Simulation summary

compound & space group & system & observed & functional & remark & highest-frequency Γ mode without LO–TO splitting [1/cm] \\
\hline
Ga3AlN2As2 & P3m1 & - & - & DFT-HSE06 & without LO-TO splitting & 616 \\
Si2GeSn & Cm & uniaxial strain ∥ [010]: -0.5% & - & DFT-r2SCAN & without LO-TO splitting & 432 \\
Ni3AgN & Pm-3m & +3% biaxial strain parallel to (001), zero out-of-plane strain & - & PET-OMat-S (machine-learned potential) & without LO-TO splitting & 489 \\
Ba4NiZn & P4/mmm & - & - & DFT-r2SCAN & without LO-TO splitting & 112 \\
BaCdAsH & P4/nmm & using the BaMgAsH cell parameters & - & PET-MAD-S 1.6 (machine-learned potential) & without LO-TO splitting & 803 \\
rhombohedral bismuth & - & uniaxial strain ∥ [1-100]: +3% & unstrained Bi (rhombohedral, R-3m): highest zone-centre phonon = 90 cm⁻¹ (single crystal, 300 K, Raman scattering) & DFT-HSE06 & without LO-TO splitting & 114 \\
VS2 & R3m & -2.4% uniaxial strain along [1-100] & unstrained VS2 (P-3m1): highest zone-centre phonon = 390 cm⁻¹ (powder, 5 K, far-infrared absorption in a CsI pellet) & HSE06+D3(BJ) & without LO-TO splitting & 490 \\
LaYCu2O4 & P-3m1 & - & - & SevenNet-0 (machine-learned potential) & without LO-TO splitting & 754 \\
MgCd4Te5 & R3m & uniaxial ε_[1-100] = +2.25%, ε⊥ = 0 & - & DFT-PBEsol & without LO-TO splitting & 254 \\
Pb6CdSe7 & I4/mmm & - & - & DFT-r2SCAN & without LO-TO splitting & 181 \\
Co4HfNbSi4 & Cmmm & uniaxial ε_[100] = +2.4%, ε⊥ = 0 & - & DFT-HSE06 & without LO-TO splitting & 528 \\
TlGa3Al2As6 & P3m1 & using the TlGa3Al2P6 cell parameters & - & SevenNet-0 (machine-learned potential) & without LO-TO splitting & 358 \\